Simulation summary

NbZr2SiC4 (P3m1), on the lattice of NbTi2SiC4 / DFT-HSE06 / calculated energy band gap: 0.00 eV
orthorhombic Pd4NdLa2Mg4 (Immm) / SOGGA / magnetization M: 0.34 Bohr magnetons per atom
tetragonal CrHfN (P4/nmm), +2% uniaxial strain along [001] / PET-OMAD-S (machine-learned potential) / average volume per atom: 11.8 Å^3/atom
tetragonal NiSr2O4 (I4/mmm), no spin / DFT-PBEsol / calculated energy band gap: 0.00 eV
Na2CdBr4 (Cmmm), -1.5% uniaxial strain along [001] / mTASK / average electron effective mass: 0.72 mₑ
tetragonal Pd2ZrSi3 (I4/mmm) / DFT-PBEsol / average volume per atom: 15.9 Å^3/atom
hexagonal niobium carbide (P-6m2), -1.6% uniaxial strain along [0001] / SevenNet-0 (machine-learned potential) / average volume per atom: 11.8 Å^3/atom; vs experimental value: unstrained NbC (Fm-3m): volume = 11.16 Å³/atom (diffraction)
monoclinic Hg2Cd2Se3S (Pm), on the lattice of Mg2Hg2Se3S / DFT (LDA) / calculated smallest direct gap: 0.221 eV
MgAl2O4 (R3m), -3.6% uniaxial strain along [11-20] / rigid-ion Morse (force field) / average volume per atom: 9.2 Å^3/atom; vs experimental value: unstrained MgAl2O4 (Fd-3m): volume = 9.87 Å³/atom (diffraction)
TiRu6Ge6 (P6/mmm) / HISS / calculated energy band gap: 0.00 eV
tetragonal Fe2Ca3O5F2 (I4/mmm) / WC / magnetization M: 0.64 Bohr magnetons per atom
trigonal In3Ni2 (P-3m1), +1.5% uniaxial strain along [11-20], other dimensions held / WC / DOS within ~0.2 eV of E_F: 0.350 states/eV per atom
hexagonal Ir3UB2 (P6/mmm), +1.5% uniaxial strain along [0001], other dimensions held / DFT-PBEsol / lowest Γ-point phonon frequency excluding acoustic modes (imaginary reported as negative): 71.84 cm⁻¹
Ba2MnTeO6 (P4/mmm), P4/mmm order with 67% unlike pairs / DFT-r2SCAN / average volume per atom: 14.0 Å^3/atom; vs experimental value: Ba2MnTeO6 (Fm-3m): volume = 13.91 Å³/atom (diffraction)
monoclinic GaTa2Cl6 (C2/m) / OFR2 / DOS within ~0.2 eV of E_F: 0.127 states/eV per atom
rhombohedral Au2AsSe (R-3m) / PET-MAD-S 1.6 (machine-learned potential) / G_H: 18.63 GPa / Young's modulus (Voigt–Reuss–Hill average): 52.51 GPa / elastic constant C11: 119.7 GPa / elastic constant C12: 72.65 GPa / elastic constant C13: 93.91 GPa / elastic constant C33: 111.6 GPa
rhombohedral AlPbBa2 (R3m) / r2SCAN+D3(BJ) / calculated energy band gap: 0.00 eV
β-BBO, -2% uniaxial strain along [0001] / DFT-r2SCAN / mean ε_trans: 0.283 %
orthorhombic Y4CaSrO8 (Amm2) / DFT-r2SCAN / lattice constant a: 11.00 angstrom / lattice parameter b: 3.333 angstrom / unit cell dimension c: 11.07 angstrom / ρ_calc: 4.999 g/cm^3 / average nearest-neighbor distance: 2.266 angstrom / d_min(Ca–first shell): 2.309 angstrom
tetragonal Li5PS (P4/mmm) / DFT-r2SCAN / calculated smallest direct gap: 2.558 eV
triclinic C10H12P2O4 (P-1) / r2SCAN+D3(BJ) / hole effective mass (harmonic mean over directions): 2.099 mₑ
orthorhombic CdAl2Co4Mn (Pmmm) / PET-OMat-S (machine-learned potential) / average volume per atom: 12.5 Å^3/atom
monoclinic Au3AgPd4V4 (C2), -1% biaxial strain in the (001) plane / DFT-PBEsol / magnetization M: 0.00 Bohr magnetons per atom
monoclinic CsPH (C2/m), on the lattice of CsAsH / DFT-PBEsol / Debye temperature from elastic constants: 127.0 K